Task: estimate the HSE06 result for CdSe2Zn (space group I-42d).
Answer: high-frequency dielectric constant ε_∞ 6.09, refractive index n 2.47, linear birefringence 0.023, optical reflectivity at photon energies below E_g 0.179 and α_e 15.1 Å³ per formula unit

Q: What does HSE06 give for AgAuCr2Se4 (space group P-6m2)?
A: The high-frequency dielectric constant ε_∞ is 8.49, the refractive index n is 2.91, the linear birefringence is 0.075, the optical reflectivity at photon energies below E_g is 0.239 and the α_e is 30.9 Å³ per formula unit.

Q: What does r2SCAN give for Sm2Sn2O7 (space group Fd-3m)?
A: The high-frequency dielectric constant ε_∞ is 4.11, the lattice contribution to the permittivity ε_latt is 13.3, the refractive index n is 2.03, the linear birefringence is 0.000, the optical reflectivity at photon energies below E_g is 0.115 and the α_e is 17.7 Å³ per formula unit.

Q: What does HSE06 give for α-cristobalite AlO4P?
A: The high-frequency dielectric constant ε_∞ is 2.11, the refractive index n is 1.45, the linear birefringence is 0.003, the optical reflectivity at photon energies below E_g is 0.034 and the α_e is 5.69 Å³ per formula unit.
When AlO4P (P3221) is measured, the electronic permittivity is 2.35 (along c, optical value quoted from Weber's handbook). When AlO4P (cristobalite type) is measured, the refractive index is 1.465 (at 589 nm).

Task: estimate the r2SCAN and HSE06 result for CaCuF6Mg (space group P-31c).
Answer: high-frequency dielectric constant ε_∞ 2.08, lattice contribution to the permittivity ε_latt 3.82, refractive index n 1.44, linear birefringence 0.020, optical reflectivity at photon energies below E_g 0.033 and α_e 7.20 Å³ per formula unit

Task: estimate the HSE06 result for ZnIn3AsSe4 (space group P1).
Answer: high-frequency dielectric constant ε_∞ 7.19, refractive index n 2.68, linear birefringence 0.026, optical reflectivity at photon energies below E_g 0.209 and α_e 39.5 Å³ per formula unit

Q: What does r2SCAN give for Ag3PS4 (space group Pmn2_1)?
A: The high-frequency dielectric constant ε_∞ is 6.45, the lattice contribution to the permittivity ε_latt is 2.85, the refractive index n is 2.54, the linear birefringence is 0.051, the optical reflectivity at photon energies below E_g is 0.189 and the α_e is 26.4 Å³ per formula unit.

Q: What does HSE06 give for Al2Cs2O9P2 (space group P-1)?
A: The high-frequency dielectric constant ε_∞ is 2.36, the refractive index n is 1.53, the linear birefringence is 0.014, the optical reflectivity at photon energies below E_g is 0.045 and the α_e is 18.6 Å³ per formula unit.

Task: estimate the r2SCAN and r2SCAN+rVV10 result for KS2Tb (space group R-3m).
Answer: high-frequency dielectric constant ε_∞ 4.53, lattice contribution to the permittivity ε_latt 6.66, refractive index n 2.13, linear birefringence 0.263, optical reflectivity at photon energies below E_g 0.130 and α_e 13.2 Å³ per formula unit

Q: What does HSE06 give for Ga2S2Se (space group Cc)?
A: The high-frequency dielectric constant ε_∞ is 5.55, the refractive index n is 2.36, the linear birefringence is 0.086, the optical reflectivity at photon energies below E_g is 0.163 and the α_e is 16.8 Å³ per formula unit.

Task: estimate the r2SCAN result for CaMg2S3 (space group P-3m1).
Answer: high-frequency dielectric constant ε_∞ 4.86, lattice contribution to the permittivity ε_latt 8.89, refractive index n 2.21, linear birefringence 0.008, optical reflectivity at photon energies below E_g 0.141 and α_e 15.6 Å³ per formula unit

Task: estimate the r2SCAN+U and HSE06 result for BaMn3O12P3 (space group Imma).
Answer: high-frequency dielectric constant ε_∞ 3.27, lattice contribution to the permittivity ε_latt 5.84, refractive index n 1.81, linear birefringence 0.188, optical reflectivity at photon energies below E_g 0.083 and α_e 25.2 Å³ per formula unit